HSE gives WRe3Se5Te3 (space group P3m1) a theoretical energy gap of 0.00 eV. optB88-vdW predicts that trigonal ordered Cd₀.₅Zn₀.₅Se (space group P3̄m1) has an average volume per atom of 25.3 A^3/atom. GGA-PBE gives Ti3Co3GeSi2 (space group P-62m) (+0.8% biaxial strain in the (0001) plane) a unit cell dimension a of 6.099 Å, a lattice constant c of 3.746 Å, a density of 6.182 g cm⁻³, an average nearest-neighbor distance of 2.429 Å, a d_min(Ge–first shell) of 2.412 Å and a longest Ge bond length in the first coordination shell of 2.675 Å. GGA-PBEsol predicts that Al2PAs (space group R3m) (-1.5% biaxial strain in the (0001) plane) has an out-of-plane strain normal to (0001) of 0.844 %. SevenNet-0 (machine-learned potential) gives trigonal As₂NiO₆ (space group P3̄1m) a single-crystal elastic constant C44 of 42.18 GPa, a Poisson's ratio (Hill) of 0.296, a longitudinal wave speed cL in a polycrystal of 6.407 km s⁻¹, a speed of sound (shear waves, polycrystal) of 3.449 km s⁻¹ and a ΘD (elastic) of 527.9 K. GFN1-xTB (tight binding) gives orthorhombic AgCuHgI₄ (space group P222) ((001) plane strained biaxially by +2%) a total energy per atom referenced to zero strain of 2.606 meV atom⁻¹ and a mean biaxial stress (tension positive) of 0.566 GPa. GGA-PBE gives orthorhombic CdSnTe₂ (space group Cmmm) a theoretical energy gap of 0.00 eV. DFT-LDA predicts that SrPbSe2 (space group R-3m) has a single-crystal elastic constant C13 of 42.53 GPa, a single-crystal elastic constant C33 of 80.67 GPa, a single-crystal elastic constant C44 of 46.48 GPa, a Poisson's ratio (Hill) of 0.267, a longitudinal wave speed cL in a polycrystal of 3.782 km s⁻¹ and a speed of sound (shear waves, polycrystal) of 2.132 km s⁻¹. HSE06@PBE predicts that hexagonal BGaNP (space group P6̄m2) (+1% equibiaxial strain in (0001), other strain components zero) has a theoretical energy gap of 1.38 eV. PET-OMat-S (machine-learned potential) predicts that tetragonal O₆Pb₂SnZr (space group I4mm) has an average volume per atom of 14.6 A^3/atom. HSE06@PBE gives orthorhombic Cd₂O₄SnZn (space group Amm2) a theoretical min. direct gap of 2.163 eV. GGA-PBEsol predicts that monoclinic zirconium oxide (space group P2₁/c) has an average volume per atom of 11.6 A^3/atom. In the lab, it shows a volume of 11.88 Å³/atom (diffraction). DFT-LDA predicts that monoclinic ordered Sc₀.₅In₀.₂₅Al₀.₂₅N (space group P2/m) ((001) plane strained biaxially by -1%) has a low-frequency dielectric constant of 43.7. GGA-PBE predicts that rhombohedral MoNa₂O₆Re (space group R3̄) (applied [11̄00]–[0001] shear of +1.2%) has a theoretical energy gap of 0.00 eV. GGA-PBE gives orthorhombic Mg₄O₇Zn₃ (space group Imm2) a formation energy per atom of -2.12 eV per atom. PET-OMat-S (machine-learned potential) gives rhombohedral CFe₄GeTi₂ (space group R3̄m) a formation energy per atom of 0.03 eV per atom. GGA-PBE predicts that cubic ordered Ga₀.₂₅Al₀.₇₅N (space group P4̄3m) has a theoretical min. direct gap of 3.303 eV. Measurements on Ga0.25Al0.75N (alloy, wurtzite, P63mc) find a band gap of 5.25 eV (film, 300 K, deep-UV photoluminescence). revTPSS gives orthorhombic Ba₃O₉SnTi₂ (space group Pmm2) ([010] axis strained uniaxially by +4.5%) a theoretical energy gap of 2.36 eV. HSE predicts that monoclinic Ca₂In₂O₅ (space group C2/c) has a theoretical min. direct gap of 2.496 eV. r²SCAN gives rhombohedral S₈Sn₃Ti (space group R3̄m) a formation energy per atom of -0.70 eV per atom. GGA-PBE gives monoclinic NiSi₄Ti₃ (space group Pm) (at 7.5 GPa) a theoretical energy gap of 0.00 eV. PBE+U gives calcite-type cobalt(II) carbonate ([0001] axis strained uniaxially by +1.5%) a magnetic moment of 0.00 μB per atom. MACE-MPA-0 (machine-learned potential) gives LaNiSi (space group I41md) (-2% biaxial strain in the (001) plane) an average volume per atom of 20.2 A^3/atom. GGA-PBE gives a 2D slab of ordered In₀.₅Ga₀.₅S₀.₇₅Te₀.₂₅ an E_vac − E_VBM of 5.56 eV.